Calculated properties

Compound, Space group, System, Theory, Result, measured
TiFe, "Pm-3m, cubic", -, PBEsol, K_0 211 GPa, -
Zn3In2S6, "P3m1, trigonal", after r2SCAN+rVV10 structural relaxation, DD-r2SCANH with spin-orbit coupling, calculated lowest direct bandgap 0.97 eV, band gap = 2.8 eV (optical absorption)
Cs2Hg6S7, "P42nm, tetragonal", -, BLYP, formation energy from the elements -0.30 eV atom⁻¹, -
sodium triborate, "P21/c, monoclinic", -, revTPSS, volume 11.4 Å3/atom, volume = 11.12 Å³/atom (diffraction)
CeSn3, Pm-3m, -, HSEsol, lattice constant a 4.695 Å, "a = 4.721 Å (powder, graphical extrapolation to 293 K, X-ray diffraction)"
RbCuZrS3, "Cmcm, orthorhombic", -, optB88-vdW, volume 22.5 Å3/atom, -
spinel CuRh2S4, -, -, optB88-vdW, lattice constant a 9.882 Å, a = 9.72 Å (spinel)
cubic Laves phase LaRu2, -, -, RPBE, total magnetic moment per atom 0.00 Bohr magnetons per atom, -